Simulation summary

| formula | space group | theory | shear modulus [GPa] | Young's modulus [GPa] | observed |
|---|---|---|---|---|---|
| ReW5KAsTe7 | P1 | r2SCAN | 22 | 56 | - |
| PtFe | P4/nmm | r2SCAN | 63 | 171 | PtFe (P4/mmm): shear modulus = 90.5 GPa (293 K, electromagnetic acoustic resonance), Young's modulus = 237.2 GPa (293 K, electromagnetic acoustic resonance) |
| Y2LiSbO6 | R3 | r2SCAN | 64 | 164 | - |
| Zr3Hf4BiO16 | P1 | r2SCAN | 101 | 258 | - |
| Ba3Tb2O8 | Cmce | r2SCAN | 32 | 85 | - |
| NbZr2ScC2N2 | R-3m | r2SCAN | 183 | 441 | - |
| NiCoSi2 | P2_1 | r2SCAN | 100 | 262 | - |
| Ir4Ni2Sr2KSi4As2 | I4/mmm | r2SCAN | 48 | 118 | - |
| TaBC | Cmcm | r2SCAN | 225 | 545 | - |
| Pt3Ni2Ta4 | Imm2 | r2SCAN | 92 | 246 | - |
| OsLa | P6_3/mmc | LDA | 32 | 87 | - |
| Ir2Si | Fm-3m | r2SCAN | 72 | 199 | - |
| ReIrSi2 | P21 | r2SCAN | 81 | 214 | - |
| MoTi4B2HTe | I4/mcm | r2SCAN | 127 | 309 | - |
| ZnI2 | Fdd2 | r2SCAN+rVV10 | 6 | 14 | - |
| Al2Fe6Zr3Hf | R3m | r2SCAN | 83 | 206 | - |
| Zr2BaCAs2 | P4/mmm | r2SCAN | 48 | 117 | - |
| ThZn2Rb2SeS4 | Cmc2_1 | r2SCAN | 15 | 37 | - |
| Ni16Si7PoO32 | P-43m | r2SCAN+U | 84 | 223 | - |
| AlGe8 | C2/m | r2SCAN | 49 | 118 | - |
| HfGeO4 | I4_1/amd | r2SCAN | 95 | 251 | - |
| orthorhombic BaCl2 | Pnma | r2SCAN+rVV10 | 15 | 39 | - |
| MgSc2N | R-3m | r2SCAN | 32 | 85 | - |
| Mg2Tb3B4 | P-3m1 | r2SCAN+rVV10 | 49 | 122 | - |